Computed values

According to DFT (PBE), bcc Bi (at 0.5 GPa) has a volume per atom of 31.2 Å³/atom. When Bi (R-3m) at ambient pressure is measured, the volume is 35.07 Å³/atom (78 K, diffraction). According to DFT-LDA, BrPZn2 [P3m1, no. 156] (remark: without LO-TO splitting) has a top zone-centre optical mode of 378 cm^-1. According to PW91, C15 Rh2Y (remark: doubtful: the k-mesh, or the interpolation on it, may be too coarse) has a DOS within ~0.2 eV of EF of 0.554 states/eV per atom. According to DFT (PBE), As2Mg4O9 [P-3, no. 147] (at 2 GPa) has a lattice parameter along the a axis of 5.058 Å, a lattice parameter c of 13.57 Å, a crystal density of 4.319 g/cm^3, a mean nearest-neighbour (NN) spacing of 1.891 Å, a shortest As–neighbor distance in the first coordination shell of 1.777 Å and a largest As–ligand distance in the first coordination shell of 1.951 Å. At the DFT (PBEsol) level, Hf2N5Ti2Zr [I4/mmm, no. 139] (+0.75% biaxial strain in the (001) plane) shows a computed bandgap energy of 0.00 eV. According to DFT (PBEsol), an ultrathin sheet of HfSTe (+2.25% biaxial strain in its plane) has an E(ε) − E(0) of 9.058 meV/atom and an avg. in-plane σ2D (tension > 0) of 1.936 N/m. According to PET-OMat-S (machine-learned potential), CrFe3Si4 [R3] has an elastic modulus C44 of 116.0 GPa. At the MACE-MPA-0 (machine-learned potential) level, B4GeIn [Pmmm, no. 47] shows a lowest zone-center optical phonon frequency (negative if imaginary) of -249.3 cm^-1. According to rSCAN, W2IrPt [Pmm2] (remark: doubtful: it includes the strain energy of another functional's geometry) has a heat of formation of -0.27 eV per atom. At the r2SCAN meta-GGA level, LaO7ScSi2 [C2, no. 5] (+2.4% biaxial strain in the (010) plane, other dimensions held) shows an electron effective mass of 2.38 m_e. At the r2SCAN meta-GGA level, Ge2NiPt3Si2 [Pm, no. 6] shows a DOS within ~0.2 eV of EF of 0.263 states/eV per atom. At the DFT (PBEsol) level, B2MnMoW [Cmmm, no. 65] (-0.75% biaxial strain in the (001) plane) shows a largest Mo–ligand distance in the first coordination shell of 2.325 Å and an out-of-plane strain ε⊥ for the (001) orientation of 0.641 %. At the SevenNet-l3i5 (machine-learned potential) level, Ag3AsS3 [R3c] (+3% uniaxial strain along [0001], other dimensions held) (remark: doubtful: it relaxed to a cell whose proportions differ from the given one's by over 8%) shows an E(ε) − E(0) of 0.918 meV/atom and a longitudinal stress in uniaxial tension (+) or compression (−) of 0.428 GPa. According to r2SCAN+D3(BJ)-ATM, CNTa2 [P3m1, no. 156] (-1% biaxial strain in the (0001) plane) has a volume per atom of 13.2 Å³/atom. According to DFT (PBEsol), B2 RuTa has a volume per atom of 15.5 Å³/atom. When it is measured, the volume is 16.19 Å³/atom (diffraction). At the DFT (PBEsol) level, Ga2InN3 [Cm, no. 8] shows a shortest In–neighbor distance in the first coordination shell of 2.117 Å and a largest In–ligand distance in the first coordination shell of 2.159 Å. At the DFT (PBE) level, ZrHfO4 [P-4m2] (at 12 GPa) shows an electron effective mass of 0.81 m_e. At the EAM (force field) level, Al8Cu3Pt [C222, no. 21] (+0.75% biaxial strain in the (001) plane) shows a volume per atom of 16.1 Å³/atom. At the DFT (PBEsol) level, zinc-blende ZnS [F-43m] (-3.6% biaxial strain in the (001) plane) (remark: without LO-TO splitting) shows a top zone-centre optical mode of 301 cm^-1. As measured, unstrained ZnS (F-43m) has a highest zone-centre phonon of 277 cm⁻¹ (Raman scattering at room temperature). At the PBEsol+D3 level, BF2O3RbZn2 [R32, no. 155] (remark: doubtful: it includes the strain energy of another functional's geometry) shows a heat of formation of -2.20 eV per atom. At the PBEsol+D3(BJ) level, In2Ga5As7 [Cm] (Cm order with 33% unlike pairs) shows a computed bandgap energy of 0.00 eV. According to WC, Nb3O9Pb2Sn [P4/mmm, no. 123] has a computed bandgap energy of 0.00 eV. According to DFT (PBEsol), Al2Au [Fm-3m, no. 225] (on the lattice of AuIn2) has a DOS within ~0.2 eV of EF of 0.376 states/eV per atom and an avg. Fermi velocity vF of 9.895 10⁵ m/s. At the r2SCAN meta-GGA level, cubic Ba2BiO6Sb (-1.2% biaxial strain in the (001) plane) shows an electron effective mass of 0.33 m_e. According to PET-OMAD-S (machine-learned potential), BiNbO6Rb2 [Fm-3m, no. 225] has a G_Hill of 92.88 GPa, a Hill-averaged Young's modulus of 227.4 GPa, an elastic modulus C11 of 298.7 GPa, an elastic modulus C12 of 56.56 GPa, an elastic modulus C44 of 77.70 GPa and a polycrystalline Poisson's ratio ν (Hill average) of 0.224. At the PET-OMat-S (machine-learned potential) level, C6PbSi5 [P3m1, no. 156] (-1.2% biaxial strain in the (0001) plane) shows an E(ε) − E(0) of 4.614 meV/atom and a mean biaxial stress (tension positive) of -5.455 GPa. According to DFT (PBE), HgMg2Pt2Si2Tl [P3m1, no. 156] (+2.4% biaxial strain in the (0001) plane) has a lattice parameter along the a axis of 4.306 Å, a lattice parameter c of 21.25 Å, a crystal density of 8.756 g/cm^3, a mean nearest-neighbour (NN) spacing of 2.709 Å, a shortest Tl–neighbor distance in the first coordination shell of 3.199 Å and a largest Tl–ligand distance in the first coordination shell of 3.793 Å. According to DFT-LDA, Ga2O7PSc [Cm, no. 8] (-1.5% uniaxial strain along [010]) has a computed bandgap energy of 4.06 eV. At the r2SCAN meta-GGA level, HfNb5N6 [C2/m] (-2.4% uniaxial strain along [100]) shows a largest N–ligand distance in the first coordination shell of 2.327 Å. According to rigid-ion Morse (force field), GeO8Si3 [C2/m, no. 12] (+2% biaxial strain in the (100) plane) has an E(ε) − E(0) of 12.35 meV/atom and a mean biaxial stress (tension positive) of 11.22 GPa. According to DFT (PBEsol), AgCu2Sn [Fm-3m, no. 225] (on the lattice of Cu2NiSn) has a DOS within ~0.2 eV of EF of 0.194 states/eV per atom and an avg. Fermi velocity vF of 13.30 10⁵ m/s. According to DFT (PBEsol), θ-NTa [P-6m2, no. 187] (+0.8% uniaxial strain along [1-100]) has a lowest zone-center optical phonon frequency (negative if imaginary) of 523.2 cm^-1.